Calculations on Ta3NbC4 (space group R-3m) with DFT (PBE) yield a DOS near E_F (about ±0.4 eV) of 0.329 states/eV per atom.
With DFT (PBE), we obtain for cadmium germanium nitride (CdGeN2) (space group P3m1, no. 156) (ε_biaxial = +1%, strain plane (0001) in the ordered-cell basis) (remark: doubtful) a DOS near E_F (about ±0.4 eV) of 0.135 states/eV per atom.
With DFT (PBEsol), we obtain for nickel (Ni) a DOS near E_F (about ±0.4 eV) of 1.530 states/eV per atom, a spin polarisation of the electronic states near the Fermi level of -64.48 % and a largest local magnetic moment (spin contribution) of 0.616 Bohr magnetons. Measurements on it find an ordered moment of 0.62 μB (for Ni, neutron scattering).
Calculations on VMo3N4 (space group P-3m1, no. 164) (-1% biaxial strain in the (0001) plane) with DFT (LDA) yield a DOS near E_F (about ±0.4 eV) of 0.408 states/eV per atom.
With DFT (PBEsol), we obtain for Ge-site Ga (next to 3 C and 1 Ge) in Ge2SiC (space group Cm, no. 8) (12.5% Ga substitution) a DOS near E_F (about ±0.4 eV) of 0.150 states/eV per atom.
With DFT (LDA), we obtain for a neutral N vacancy (site 3 of 3) in Ga3AlN3P (space group P3m1) (32-atom cell) a DOS near E_F (about ±0.4 eV) of 0.119 states/eV per atom.
Calculations on a neutral N interstitial in Ta4N5 (space group I4/m) (36-atom cell) with TPSS yield a DOS near E_F (about ±0.4 eV) of 0.171 states/eV per atom.
With DFT (PBE), we obtain for a substitutional Ag dopant in scandium (Sc) (space group Fm-3m, no. 225) (1 out of 27) (remark: doubtful: the k-mesh, or the interpolation on it, may be too coarse) a DOS near E_F (about ±0.4 eV) of 1.767 states/eV per atom.
Calculations on Si2GeC (space group P-4m2, no. 115) with revPBE yield a DOS near E_F (about ±0.4 eV) of 0.180 states/eV per atom and a highest Γ-point phonon frequency of the simulation cell of 595.0 cm-1.
With DFT (LDA), we obtain for neutral Ge on the Sn site in Si2GeSn (space group R3m, no. 160) (cell size N_atoms = 52) a DOS near E_F (about ±0.4 eV) of 0.091 states/eV per atom.
Calculations on Hf2ZrTi3C2N4 (space group Amm2) with DFT (PBE) (remark: doubtful: the k-mesh, or the interpolation on it, may be too coarse) yield a DOS near E_F (about ±0.4 eV) of 0.317 states/eV per atom.
Calculations on Si-site Bi (site 1 of 2) in IrPtSi2 (space group Pmn21, no. 31) (1 out of 16) with DFT (PBE) yield a DOS near E_F (about ±0.4 eV) of 0.188 states/eV per atom.
With DFT (PBE), we obtain for A15 Nb3Bi a DOS near E_F (about ±0.4 eV) of 0.602 states/eV per atom, a modulus of rigidity (Hill average) of 65.61 GPa, an isotropic Young's modulus in the Voigt–Reuss–Hill (VRH) scheme of 172.9 GPa, an elastic tensor component C11 of 281.6 GPa, an elastic tensor component C12 of 96.27 GPa and an elastic tensor component C44 of 51.92 GPa.
With rSCAN, we obtain for Si4Ge3Sn (space group P3m1, no. 156) a DOS near E_F (about ±0.4 eV) of 0.085 states/eV per atom.
Calculations on neutral Sb on the Ga site in In2GaAlSb4 (space group P3m1, no. 156) (cell size N_atoms = 32) with PBE+D4 yield a DOS near E_F (about ±0.4 eV) of 0.139 states/eV per atom.
With DFT (PBE), we obtain for IrPt2Cu3 (space group P3m1, no. 156) a DOS near E_F (about ±0.4 eV) of 0.802 states/eV per atom and a spin polarisation of the electronic states near the Fermi level of -2.99 %.
With DFT (PBE), we obtain for SrFeNO2 (space group P4/mmm, no. 123) a DOS near E_F (about ±0.4 eV) of 0.495 states/eV per atom, a spin polarisation of the electronic states near the Fermi level of -14.74 % and a largest local magnetic moment (spin contribution) of 2.030 Bohr magnetons.
With DFT (LDA), we obtain for Mn substituting for Ni in CoPdNi (space group P3m1) (25% Mn) a DOS near E_F (about ±0.4 eV) of 1.160 states/eV per atom, a spin polarisation of the electronic states near the Fermi level of -48.11 %, a total spin magnetic moment of the cell of 13.43 Bohr magnetons and a largest local magnetic moment (spin contribution) of 3.110 Bohr magnetons.
Calculations on N-site B (next to 6 Ti) in Ti3CrN4 (space group P4/mmm, no. 123) (1 out of 16) with DFT (PBEsol) yield a DOS near E_F (about ±0.4 eV) of 0.426 states/eV per atom, a spin polarisation of the electronic states near the Fermi level of 10.86 %, a total spin magnetic moment of the cell of 8.614 Bohr magnetons and a largest local magnetic moment (spin contribution) of 1.903 Bohr magnetons.
Calculations on cobalt monosilicide (CoSi) (space group Pnma, no. 62) with DFT (PBE) yield a DOS near E_F (about ±0.4 eV) of 0.533 states/eV per atom.
Calculations on neutral Ti on the Hf site in Hf3TiN4 (space group Pm-3m, no. 221) (cell size N_atoms = 32) with DFT (PBEsol) yield a DOS near E_F (about ±0.4 eV) of 0.359 states/eV per atom.
Calculations on CoFe (space group P3m1, no. 156) with DFT (r2SCAN) yield a DOS near E_F (about ±0.4 eV) of 0.736 states/eV per atom, a spin polarisation of the electronic states near the Fermi level of -65.29 % and a largest local magnetic moment (spin contribution) of 2.714 Bohr magnetons. Experimentally, Fe0.5Co0.5 (alloy) has an ordered moment of 2.9 μB (for Fe, neutron diffraction).
Calculations on HfMoPb2S4 (space group P-6m2, no. 187) with DFT (PBE) yield a DOS near E_F (about ±0.4 eV) of 0.488 states/eV per atom.
Calculations on TaNb (space group Pm-3m, no. 221) with DFT (PBE) yield a DOS near E_F (about ±0.4 eV) of 1.373 states/eV per atom and a ΔE_mix vs. Im-3m Ta and Im-3m Nb of -2.279 meV atom⁻¹.